{"compound": "orthorhombic Ta2NbC3 (tantalum niobium carbide)", "space_group": "Amm2, #38", "method": "DFT (r2SCAN)", "lattice parameter along the a axis [Å]": 2.864, "b-axis lattice constant [Å]": 3.049, "cell parameter along the c axis [Å]": 15.85, "calculated density [g/cc]": 11.78, "average nearest-neighbor distance [Å]": 2.260, "mean C–neighbor distance (6 nearest neighbors) [Å]": 2.270}
{"compound": "rhombohedral Sn6Si3Ge", "space_group": "R3m, #160", "system": "+0.5% strain applied along the [11-20] axis", "method": "DFT (r2SCAN)", "lattice parameter along the a axis [Å]": 4.345, "cell parameter along the c axis [Å]": 53.26, "calculated density [g/cc]": 4.955, "average nearest-neighbor distance [Å]": 2.591, "shortest center-to-vertex distance in the Sn coordination polyhedron [Å]": 2.594, "maximum first-shell Sn–neighbour separation r_max [Å]": 2.846}
{"compound": "tetragonal CdAs2 (cadmium arsenide)", "space_group": "I4_122, #98", "system": "biaxially strained by -2% in the (001) plane", "measured": "unstrained CdAs2 (I4122): a = 7.954, c = 4.678 Å; unstrained CdAs2 (tetragonal, I4122): density = 5.64 g/cm³", "method": "DFT-PBEsol", "lattice parameter along the a axis [Å]": 7.800, "cell parameter along the c axis [Å]": 4.752, "calculated density [g/cc]": 6.024, "average nearest-neighbor distance [Å]": 2.528, "shortest center-to-vertex distance in the As coordination polyhedron [Å]": 2.454, "maximum first-shell As–neighbour separation r_max [Å]": 2.677}
{"compound": "rhombohedral GeSn9", "space_group": "R3m, #160", "system": "biaxially strained by -1.5% in the (0001) plane", "method": "DFT (r2SCAN)", "lattice parameter along the a axis [Å]": 4.519, "cell parameter along the c axis [Å]": 56.54, "calculated density [g/cc]": 5.684, "average nearest-neighbor distance [Å]": 2.764, "shortest center-to-vertex distance in the Ge coordination polyhedron [Å]": 2.659, "maximum first-shell Ge–neighbour separation r_max [Å]": 2.728}
{"compound": "Cs2NaAt3", "space_group": "P-3m1", "method": "hybrid DFT (HSE06)", "lattice parameter along the a axis [Å]": 5.275, "cell parameter along the c axis [Å]": 13.37, "calculated density [g/cc]": 4.736, "average nearest-neighbor distance [Å]": 3.710, "mean Na–neighbor distance (6 nearest neighbors) [Å]": 3.493}
{"compound": "tetragonal SrRhGa intermetallic", "space_group": "P4/nmm, #129", "method": "DFT (r2SCAN)", "lattice parameter along the a axis [Å]": 4.398, "cell parameter along the c axis [Å]": 7.420, "calculated density [g/cc]": 6.022, "average nearest-neighbor distance [Å]": 2.726, "shortest center-to-vertex distance in the Ga coordination polyhedron [Å]": 2.510, "maximum first-shell Ga–neighbour separation r_max [Å]": 2.510}
{"compound": "tetragonal TaCr2 intermetallic", "space_group": "I4_1/amd, #141", "measured": "TaCr2 (C14, P63/mmc): density = 11.2 g/cm³", "method": "DFT (r2SCAN)", "lattice parameter along the a axis [Å]": 4.871, "cell parameter along the c axis [Å]": 6.902, "calculated density [g/cc]": 11.56, "average nearest-neighbor distance [Å]": 2.576, "mean Ta–neighbor distance (16 nearest neighbors) [Å]": 2.890}
{"compound": "Ba3STe2", "space_group": "P-3m1", "method": "DFT (r2SCAN)", "lattice parameter along the a axis [Å]": 4.829, "cell parameter along the c axis [Å]": 11.90, "calculated density [g/cc]": 4.831, "average nearest-neighbor distance [Å]": 3.391}
{"compound": "tetragonal TlBa2SbO6", "space_group": "I4/m, #87", "system": "pressure: 4 GPa", "method": "hybrid DFT (HSE06)", "lattice parameter along the a axis [Å]": 5.847, "cell parameter along the c axis [Å]": 8.409, "calculated density [g/cc]": 8.051, "average nearest-neighbor distance [Å]": 2.153, "shortest center-to-vertex distance in the O coordination polyhedron [Å]": 1.974, "maximum first-shell O–neighbour separation r_max [Å]": 2.200}
{"compound": "trigonal GaAl3N4 (gallium aluminum nitride)", "space_group": "P3m1, #156", "system": "pressure: 5 GPa", "method": "DFT (r2SCAN)", "lattice parameter along the a axis [Å]": 3.102, "cell parameter along the c axis [Å]": 9.991, "calculated density [g/cc]": 4.122, "average nearest-neighbor distance [Å]": 1.884, "shortest center-to-vertex distance in the Ga coordination polyhedron [Å]": 1.910, "maximum first-shell Ga–neighbour separation r_max [Å]": 1.954}
{"compound": "NaLi2BrI2", "space_group": "I4/mmm", "system": "at 3 GPa", "method": "DFT (r2SCAN)", "lattice parameter along the a axis [Å]": 4.076, "cell parameter along the c axis [Å]": 17.52, "calculated density [g/cc]": 4.229, "average nearest-neighbor distance [Å]": 2.814, "shortest center-to-vertex distance in the I coordination polyhedron [Å]": 2.892, "maximum first-shell I–neighbour separation r_max [Å]": 3.042}
{"compound": "monoclinic Ge2S3Se", "space_group": "Pm, #6", "system": "biaxially strained by -2% in the (100) plane", "method": "r2SCAN+rVV10", "lattice parameter along the a axis [Å]": 6.052, "b-axis lattice constant [Å]": 3.393, "cell parameter along the c axis [Å]": 5.863, "calculated density [g/cc]": 4.419, "average nearest-neighbor distance [Å]": 2.405, "shortest center-to-vertex distance in the Ge coordination polyhedron [Å]": 2.375}
{"compound": "CsRb3Ni2O4", "space_group": "Amm2", "method": "DFT (r2SCAN)", "lattice parameter along the a axis [Å]": 5.969, "b-axis lattice constant [Å]": 5.980, "cell parameter along the c axis [Å]": 13.22, "calculated density [g/cc]": 4.016, "average nearest-neighbor distance [Å]": 2.178}
{"compound": "monoclinic CaSrAu4 intermetallic", "space_group": "C2/m, #12", "method": "DFT (r2SCAN)", "lattice parameter along the a axis [Å]": 9.524, "b-axis lattice constant [Å]": 7.477, "cell parameter along the c axis [Å]": 4.632, "calculated density [g/cc]": 10.56, "average nearest-neighbor distance [Å]": 2.897, "mean Ca–neighbor distance (12 nearest neighbors) [Å]": 3.275}
{"compound": "orthorhombic Sr5Se4Te", "space_group": "Immm, #71", "method": "DFT (r2SCAN)", "lattice parameter along the a axis [Å]": 4.491, "b-axis lattice constant [Å]": 6.379, "cell parameter along the c axis [Å]": 22.50, "calculated density [g/cc]": 4.542, "average nearest-neighbor distance [Å]": 3.140, "shortest center-to-vertex distance in the Te coordination polyhedron [Å]": 3.189}
{"compound": "tetragonal MgLa4Zn intermetallic", "space_group": "P4/mmm, #123", "method": "DFT (r2SCAN)", "lattice parameter along the a axis [Å]": 3.927, "cell parameter along the c axis [Å]": 12.23, "calculated density [g/cc]": 5.679, "average nearest-neighbor distance [Å]": 3.323}